α-SrSiO3 (C2/c), -1% biaxial strain in the (010) plane / r2SCAN / lattice constant a: 12.23 Å / lattice parameter b: 7.228 Å / cell length c: 10.80 Å / density: 3.673 g/cm3 / average nearest-neighbor distance: 1.780 Å / shortest Si–neighbor distance in the first coordination shell: 1.591 Å [observed: SrSiO3 (C2/c): a = 12.305, b = 7.129, c = 10.861 Å (single crystal, single-crystal diffraction, on the paper's own axes); unstrained SrSiO3 (monoclinic, C2/c): density 3.65 g/cm³]
Fr3HF2 (P-3m1) / HSE06 / volume per atom: 31.4 A^3/atom
intermetallic Pd₃Au₂AgIn₂ (R3m) / r2SCAN / average DOS within approximately ±0.2 eV of the Fermi level: 0.336 states/eV per atom
intermetallic YCd₄ (Pmma) / r2SCAN / average DOS within approximately ±0.2 eV of the Fermi level: 0.433 states/eV per atom
SiH₃BrClF (Pnma) / DD-RSH-CAM / calculated band-gap energy: 6.12 eV
chalcopyrite ZnSiP₂ / PBEsol / calculated band-gap energy: 1.17 eV [observed: band gap 2.1 eV (chalcopyrite)]
TiSn3S7Te (P3m1), +1.2% uniaxial strain along [11-20] / r²SCAN+rVV10 / lattice constant a: 3.653 Å / cell length c: 24.07 Å / density: 4.476 g/cm3 / average nearest-neighbor distance: 2.567 Å / shortest Te–neighbor distance in the first coordination shell: 2.894 Å / maximum first-shell Te–neighbour separation r_max: 2.899 Å
C₉H₈BrNO₂ (P1̄), 4 GPa / rVV10 (remark: doubtful) / average electron effective mass: 4.65 m_e
Li₂BaNb₂O₇ (lithium barium niobium oxide) (I4/mmm) / r2SCAN / E_form: -2.97 eV/atom
NaAgGa₂S₄ (sodium silver gallium sulfide) (I4̄2m) / mBJ / calculated min. direct gap: 2.617 eV
Si₂GeSn (Pmm2), (001)-plane biaxial strain: +4.5%, cell clamped out of plane / B3PW91 (remark: doubtful) / calculated min. direct gap: 1.033 eV
Au₂CuGe₄ (gold copper germanide) (R3̄m) / r²SCAN+rVV10 / volume per atom: 18.4 A^3/atom
intermetallic RuPt₆Ni (P4/mmm) / PBEsol / bulk modulus B_0: 286 GPa
Rb₃TaTe₄ (rubidium tantalum telluride) (I4̄3m) / HSE06 / density: 4.441 g/cm3 / average nearest-neighbor distance: 3.000 Å / lattice constant a: 8.916 Å / Te-site bond distance averaged over the first neighbor shell: 2.615 Å
SnGeSi₈ (Imm2), +1% uniaxial strain parallel to [001] / r2SCAN / strain-induced change in total energy: 0.800 meV per atom / σ (uniaxial, tension positive): 1.210 GPa
KCoF₃ (potassium cobalt fluoride) (P4/mmm), +1.5% uniaxial strain parallel to [001] / r²SCAN+rVV10 / net magnetization: 0.00 μ_B/atom
LiH₂I (P2₁/m), (001)-plane biaxial strain: +1.5%, cell clamped out of plane / r²SCAN+D3(BJ) / strain-induced change in total energy: 0.161 meV per atom / mean biaxial stress (tension positive): 0.586 GPa
intermetallic Mn₂FeGa₃ (P4/mmm) / PBEsol / net magnetization: 0.34 μ_B/atom
intermetallic CrAu₅ (C2/m), uniaxially strained by +2% along [001], zero transverse strain / PBEsol+DMFT / largest long-lived d-shell local moment in the paramagnetic state: 4.455 μB / largest unscreened (instantaneous) d-shell local moment: 4.520 μB
intermetallic CoPdAu₂In (P3m1), +2% uniaxial strain parallel to [0001] / PET-OMat-S (machine-learned potential) / volume per atom: 18.8 A^3/atom
La₈As₂Te₄SeS (C2/m) / PET-OMat-S (machine-learned potential) / bulk modulus B_0: 59 GPa
Ti₃CrB₄ (titanium chromium boride) (R3̄m), in the unit cell of Ti₃CrC₄ / r2SCAN / average DOS within approximately ±0.2 eV of the Fermi level: 0.323 states/eV per atom
intermetallic YRu₃Ni₂ (P6/mmm) / r2SCAN / average DOS within approximately ±0.2 eV of the Fermi level: 0.988 states/eV per atom
CoPd5 (Cmmm), at 5 GPa / PBEsol / average DOS within approximately ±0.2 eV of the Fermi level: 1.388 states/eV per atom / electron spin polarization in an energy window around E_F: -52.17 % / largest on-site spin moment: 2.084 μB
Ca₂Sc₂O₅ (calcium scandium oxide) (P4/mmm) / SevenNet-0 (machine-learned potential) / elastic stiffness coefficient c11: 154.2 GPa / elastic stiffness coefficient c12: 182.9 GPa / elastic stiffness coefficient c13: 63.94 GPa / elastic stiffness coefficient c33: 156.8 GPa / elastic stiffness coefficient c44: 36.68 GPa
Ti₂C (titanium carbide) (P3̄m1) / PET-MAD-S 1.6 (machine-learned potential) / E_form: -0.80 eV/atom
SrIrIn (Pnma) / SevenNet-l3i5 (machine-learned potential) / G_H: 21.18 GPa / VRH-averaged elastic modulus E: 57.61 GPa / Poisson's ratio ν_H in the Hill approximation: 0.360 / aggregate compressional wave velocity V_P: 3.291 km/s / transverse acoustic velocity v_T in polycrystalline form: 1.539 km/s / Debye temperature from elastic wave velocities: 177.8 K
intermetallic Pt₃In₂ (P6₃/mmc), shear strain of +3.6% between the [0001] and [112̄0] directions / PBEsol / average DOS within approximately ±0.4 eV of the Fermi level: 0.217 states/eV per atom / strain-induced change in total energy: 3.327 meV per atom / shear stress τ: 1.594 GPa
intermetallic Mg₆Pd₂AlGa (Pmm2) / HSE12s / calculated band-gap energy: 0.00 eV
intermetallic Mn₂FeAl (Fm3̄m) / TM (remark: not the ground state) / average DOS within approximately ±0.2 eV of the Fermi level: 0.762 states/eV per atom / mean Fermi speed: 1.590 10⁵ m/s / electron spin polarization in an energy window around E_F: 59.49 % / largest on-site spin moment: 2.722 μB
K4Ta3NbO12 (Im-3m) / r2SCAN / E_form: -2.92 eV/atom
antifluorite K₂SnCl₆ / r2SCAN / E_form: -1.70 eV/atom [observed: formation enthalpy -362.9 kcal/mol (single crystal)]